First-principles data

WFe$_2$ (I4/mmm, no. 139), (105) facet by r2SCAN meta-GGA -> γ$_{surf}$ 3.1 J/m2
MnFeP$_2$ (Pmc2$_1$, no. 26) by the RPA on a reaction (on r²SCAN's orbitals, with some energies from r²SCAN) (remark: from its rivals) -> RPA-calculated mean Li half-cell voltage on discharge to 0.05 V 0.74 V
Al$_2$Se$_2$S (Cc, no. 9) by r2SCAN meta-GGA -> ρ$_{calc}$ 3.32 g cm⁻³, energy above the convex hull of competing phases 5 meV atom⁻¹, cohesive energy per atom 4.12 eV atom⁻¹
Fe7Al (Im-3m) by r2SCAN meta-GGA -> largest atom-resolved magnetic moment 2.75 Bohr magnetons, magnetization 2.19 T, unsigned degree of spin polarisation at E$_F$ 18 %, magnetic energy difference ΔE = E$_{other}$ − E$_{FM}$ (lowest-energy other order) 156 meV per magnetic atom
BaRh$_5$P$_3$ (Cmcm, no. 63) by r2SCAN meta-GGA -> ρ$_{calc}$ 8.39 g cm⁻³, energy above the convex hull of competing phases 75 meV atom⁻¹, cohesive energy per atom 5.24 eV atom⁻¹, total density of states (TDOS) at E$_F$ 0.35 per eV per atom
ordered Mg$_{0.75}$Zn$_{0.25}$S (Pmn2$_1$, no. 31) by r2SCAN meta-GGA -> V/N 22 Å³/atom
PtThTe$_2$ (P3m1, no. 156) by rev-vdW-DF2 -> formation energy per atom -0.9 eV atom⁻¹
PbGa$_2$GeS$_6$ (Fdd2, no. 43) by r²SCAN+rVV10 -> formation energy per atom -0.7 eV atom⁻¹
BiPd$_2$Te$_3$ (P$\bar{3}$m1, no. 164), (0001) facet by r²SCAN+rVV10 -> γ$_{surf}$ 0.5 J/m2
YInTe$_2$ (R$\bar{3}$m, no. 166) by HSE06 hybrid DFT -> theoretical minimum direct energy gap 1.24 eV
Pa$_3$Ge (Pm$\bar{3}$m, no. 221), (100) facet by r2SCAN meta-GGA -> γ$_{surf}$ 1.6 J/m2
La$_2$Rh$_3$Ga (R$\bar{3}$m, no. 166) by r2SCAN meta-GGA -> ρ$_{calc}$ 9.53 g cm⁻³, energy above the convex hull of competing phases -22 meV atom⁻¹, cohesive energy per atom 5.37 eV atom⁻¹, total density of states (TDOS) at E$_F$ 0.38 per eV per atom
Sr$_2$CuIn$_3$ (Cm, no. 8), (31$\bar{2}$) facet by r2SCAN meta-GGA (remark: perhaps lowered by a distortion) -> γ$_{surf}$ 0.7 J/m2
K$_2$PdF$_5$ (P4/mmm, no. 123) by HSE06 hybrid DFT -> theoretical minimum direct energy gap 2.88 eV
BaPd$_2$Sn (Pmmn, no. 59) by the RPA on the bulk modulus (on r²SCAN's orbitals) -> B$_{RPA}$ 55.6 GPa
MgAl$_4$O$_7$ (C2/c, no. 15) by diffusion Monte Carlo on cohesion (with LDA's fixed nodes) -> diffusion Monte Carlo cohesive energy 6.21 eV atom⁻¹
chalcopyrite LiInSe2 (I-42d) by GW (G0W0 from HSE06) -> theoretical band gap 3.3 eV; vs lab value: LiInSe2 (Pna21): band gap 2.83 eV (298 K)
Ga$_2$O$_3$ (gallium(III) oxide) (Cc, no. 9) by r2SCAN meta-GGA -> shear modulus G 27.2 GPa, Young modulus 70 GPa; vs lab value: Ga2O3 (β, C2/m): shear modulus 88 GPa (298 K, Voigt average of measured single-crystal stiffnesses), Young's modulus 228 GPa (Voigt average from measured single-crystal stiffnesses)
zinc-blende BeSe (F-43m) by r²SCAN+rVV10 -> shear modulus G 57 GPa, Young modulus 139 GPa
SnVO4 (Cmmm), element: V by harmonic phonons (r²SCAN, with PBEsol+U's Born charges) -> r2SCAN-calculated lowest optical vibrational frequency at Γ (minus sign for imaginary modes) 88 cm⁻¹, highest optical phonon frequency at the Gamma point calculated with r2SCAN without LO/TO splitting 788 cm⁻¹, DFT (r2SCAN) frequency of the lowest-lying period-doubling lattice mode (imaginary taken as negative) 73 cm⁻¹, softest unstable phonon frequency calculated with the r2SCAN functional (negative, or 0 if there is none) 0 cm⁻¹, max. phonon freq. (r2SCAN) 806 cm⁻¹, first moment of the normalized r2SCAN phonon density of states 390 cm⁻¹
MgTi3N4 (Cmmm), (201) surface by r2SCAN meta-GGA -> γ$_{surf}$ 1.4 J/m2
V$_{12}$O$_{29}$ (C2/m, no. 12) by r²SCAN+U -> V/N 12 Å³/atom
SrPd2Ge2 (I4/mmm) by r2SCAN meta-GGA -> magnetization M 0.0 Bohr magnetons per atom
Mn$_3$Al (I4/mmm, no. 139), (112) facet by r2SCAN meta-GGA -> γ$_{surf}$ 1.7 J/m2
LiSrSb (Pnma, no. 62) by HSE06 hybrid DFT -> theoretical minimum direct energy gap 1.20 eV, theoretical band gap including spin-orbit coupling 1.03 eV
schiavinatoite (NbBO$_4$) by DD-r²SCANH with spin-orbit coupling -> theoretical band gap 4.7 eV
LuMg2Cr3S8 (R-3m) by r2SCAN meta-GGA -> ρ$_{calc}$ 3.78 g cm⁻³, energy above the convex hull of competing phases 37 meV atom⁻¹, cohesive energy per atom 4.43 eV atom⁻¹
Tb$_5$GeSi$_2$ (I4/mcm, no. 140) by r2SCAN meta-GGA (remark: 4f levels left out) -> theoretical band gap 0.0 eV
Y$_2$Co$_3$P$_4$ (P$\bar{4}$m2, no. 115) by r2SCAN meta-GGA -> V/N 15 Å³/atom
Ti$_2$Sn$_3$ (Cmce, no. 64), (021) facet by r2SCAN meta-GGA -> γ$_{surf}$ 1.1 J/m2
orthorhombic barium disilicide (Pnma, no. 62) by r2SCAN meta-GGA -> V/N 29 Å³/atom; vs lab value: volume 29.03 Å³/atom (diffraction)
Pr$_5$Sn$_3$ (P6$_3$/mcm, no. 193), spin polarization neglected by r2SCAN meta-GGA -> ρ$_{calc}$ 6.67 g cm⁻³, total density of states (TDOS) at E$_F$ 0.718 per eV per atom